Crystal  Space group  System  Theory  Remark  Result  expt.
GaAlSc₂As₄  P4/mmm  -  PET-MAD-S 1.6 (machine-learned potential)  -  formation enthalpy -0.8 eV atom⁻¹  -
PbGeP2  P3m1  -2.4% biaxial strain in the (0001) plane  PBE0  -  theoretical direct band gap 1.903 eV  -
Zn₅Se₂Te₃  I4̄m2  -  DFT-HSE06  -  theoretical E_gap 1.9 eV  -
AgRbF₃  Pm3̄m  -  SevenNet-0 (machine-learned potential)  -  G_VRH 12.65 GPa; E_VRH 34.47 GPa; C11 69.10 GPa; C12 28.12 GPa; C44 9.06 GPa; ν_H 0.362  -
FeCl₂  R3̄m  -  DFT (LDA)  -  DOS within ~0.2 eV of E_F 0.663 states/eV per atom; mean Fermi speed 1.704 10⁵ m/s; electron spin polarization in an energy window around E_F -100 %; max. atomic spin moment m_s 3.558 Bohr magnetons  ordered moment 4.5 μB (rhombohedral, for Fe, neutron diffraction)
W3MoSe8  Imm2  -1% biaxial strain in the (001) plane  GFN1-xTB (tight binding)  doubtful  m_e* 0.65 m0  -
Ga₃InSe₃S  P3m1  -2.4% biaxial strain in the (0001) plane, other dimensions held  PBE+D3(BJ)  -  strain energy E_s 10.94 meV atom⁻¹; half-trace of the in-plane stress tensor (compression negative) -2.971 GPa  -
Ge₂Bi₂Te₅  Cm  -  optB88-vdW  -  formation enthalpy -0.1 eV atom⁻¹  Ge2Bi2Te5 (P-3m1): formation enthalpy -210 kJ/mol (powder, 298 K, EMF of concentration cells)
Pd6Ge2Si  P-6  -  SCAN  -  DOS within ~0.2 eV of E_F 0.203 states/eV per atom  -
AlGa₂BAs₄  Pm  -1.5% uniaxial strain along [100]  GFN1-xTB (tight binding)  -  average volume per atom 20 Å^3/atom  -
brannerite-type V₂MnO₆  -  -3% biaxial strain in the (010) plane  PET-OMat-S (machine-learned potential)  -  strain energy E_s 8.782 meV atom⁻¹; half-trace of the in-plane stress tensor (compression negative) -4.558 GPa  -
ZnMg₃S₂Se₂  I4/mmm  +1.5% uniaxial strain along [100]  DFT-r2SCAN  -  hole effective mass (harmonic mean over directions) 0.442 m0  -
L12 Au₃Ag  -  +0.5% biaxial strain in the (001) plane  DFT-PBEsol  -  average volume per atom 17 Å^3/atom  -
zinc-blende ZrC  F4̄3m  -  DFT-r2SCAN  -  density 5.199 g cm⁻³; average nearest-neighbor distance 2.204 angstrom; cell length a 5.090 angstrom; avg. NN distance at the Zr site (4 neighbors) 2.204 angstrom  ZrC (Fm-3m): density 6.7 g/cm³ (theoretical density)
Hg7ZnSe3Te5  R3m  -  PET-OMAD-S (machine-learned potential)  -  formation enthalpy -0.2 eV atom⁻¹  -
ZrHfO₄  P4̄m2  -  AM05  -  theoretical E_gap 4.2 eV  -
PdAl2Si2  P-3m1  -  DFT (LDA)  -  average volume per atom 17 Å^3/atom  -
BiAuTeSe  R3m  -  PET-OMAD-S (machine-learned potential)  -  formation enthalpy -0.1 eV atom⁻¹  -
Al₄CuIr  I422  -  DFT (LDA)  doubtful: it includes the strain energy of another functional's geometry  formation enthalpy -0.4 eV atom⁻¹  -
FeSeS  Pmn2₁  -  TPSS  -  theoretical E_gap 0.8 eV  -
As  Im-3m  -  MS2  -  DOS within ~0.2 eV of E_F 0.504 states/eV per atom; mean Fermi speed 15.41 10⁵ m/s  -
InGa3O6  Cm  +0.75% uniaxial strain along [010]  SevenNet-0 (machine-learned potential)  -  average volume per atom 12 Å^3/atom  -
In₉Ni₂K  P6/mmm  +1% biaxial strain in the (11-20) plane  PET-OMat-S (machine-learned potential)  -  average volume per atom 25 Å^3/atom  unstrained In9Ni2K (P6/mmm): volume 23.64 Å³/atom (293 K, diffraction)
RuNiAg  Fmm2  -  DFT-PBE  -  density 10.21 g cm⁻³; average nearest-neighbor distance 2.538 angstrom; cell length a 2.775 angstrom; b-axis length 4.558 angstrom; lattice parameter c 13.77 angstrom; avg. NN distance at the Ag site (14 neighbors) 2.905 angstrom  -